Simulation summary

[r2SCAN+rVV10] Mg5P2Te2 in P4_2/nmc: mean atomic volume = 26.8 Å^3/atom
[r2SCAN+rVV10] TeS2 in P2: ρ = 3.80 g/cm3, cohesion energy = 2.81 eV atom⁻¹
[r2SCAN+U] NiLa2O4 in P4_2/ncm: ρ = 6.95 g/cm3, energy above the lowest-energy combination of other phases = 10 meV/atom [experiment: NiLa2O4 (Fmmm): density = 7.02 g/cm³ (powder, 298 K, from literature cell parameters, X-ray density)]
[DFT-r2SCAN] Ta7Si in C2/m: mean atomic volume = 17.4 Å^3/atom
[DFT-r2SCAN] RuZrCu2O6 in Pmn2_1: mean atomic volume = 10.9 Å^3/atom
[r2SCAN+rVV10] GaSb2 in R-3m: magnetic moment per atom = 0.00 μ_B/atom
[r2SCAN+rVV10] HfCO4 in P1: calculated bandgap = 5.31 eV
[DFT-r2SCAN] Nb3Ni in Pm-3n: mean atomic volume = 16.3 Å^3/atom
[r2SCAN+rVV10] SnZnS in P2_1: ΔEf = -0.58 eV atom⁻¹
[r2SCAN+rVV10] In2GeSe5 in P2_1/c: mean atomic volume = 33.6 Å^3/atom
[DFT-r2SCAN] RuIn2SrO6 in P6_3: ρ = 6.47 g/cm3, energy above the lowest-energy combination of other phases = 83 meV/atom, cohesion energy = 4.86 eV atom⁻¹
[PET-MAD, by classical dynamics at 300 K] Al2Ni2ScSi in Pmmn, temperature: 1600: linear expansion coefficient α at 300 K from uMLIP molecular dynamics = 13.8 ×10⁻⁶ K⁻¹
[DFT-r2SCAN] Be2SiO4 in Pmn21: mean atomic volume = 8.8 Å^3/atom [experiment: Be2SiO4 (R-3): volume = 8.75 Å³/atom (298 K, diffraction)]
[DFT-r2SCAN] Al3OF7 in C2: modulus of elasticity in shear = 86 GPa, E = 210 GPa
[DFT-r2SCAN] RuZr4Si4 in C2/m: ρ = 6.22 g/cm3, energy above the lowest-energy combination of other phases = 11 meV/atom, cohesion energy = 6.28 eV atom⁻¹, DOS at the Fermi level = 0.43 per eV per atom
[DFT-r2SCAN] Tl2MoO6 in C2/c: ΔEf = -1.35 eV atom⁻¹
[DFT-r2SCAN] GeO2 in P21/c, (100) surface: surface energy per unit area = 1.51 J/m²
[DFT-r2SCAN] Ga2Nb3LaB4 in Pmmm: ΔEf = -0.65 eV atom⁻¹
[DFT-r2SCAN] Cu3CaO4 in Pm-3n: magnetic moment per atom = 0.00 μ_B/atom
[DFT-r2SCAN] (113)-oriented SnInCr2Ti4 surface in P-4m2: WF = 4.01 eV
[r2SCAN+U] HfNi2O5 in R32: bulk modulus = 130 GPa
[r2SCAN+rVV10] Au2CoTe5 in P-1: ΔEf = -0.06 eV atom⁻¹
[r2SCAN+U] W2Fe4O9 in C2: mean atomic volume = 11.3 Å^3/atom
[DFT-r2SCAN] Zr3ScO3N3 in R-3: bulk modulus = 200 GPa
[DFT-r2SCAN] PtW11 in Pmma, no spin: ρ = 19.31 g/cm3, cohesion energy = 7.72 eV atom⁻¹, DOS at the Fermi level = 0.587 per eV per atom
[DFT-HSE06] V3Al2GaO12 in I-4: calculated bandgap = 5.17 eV
[DFT-r2SCAN] AlPS4 in I-4: modulus of elasticity in shear = 18 GPa, E = 44 GPa
[r2SCAN+rVV10] HfSe in P6_3/mmc: magnetic moment per atom = 0.00 μ_B/atom
[DFT-r2SCAN] CoKCsH3 in Cmcm: ΔEf = -0.02 eV atom⁻¹
[DFT-HSE06] Al3Sr3N5 in P-1: mean atomic volume = 14.6 Å^3/atom
[DFT-r2SCAN] Be2Mo2ZrC4 in R-3m: magnetic moment per atom = 0.00 μ_B/atom
[r2SCAN+rVV10] Ag3As2 in Pbcm: ΔEf = 0.02 eV atom⁻¹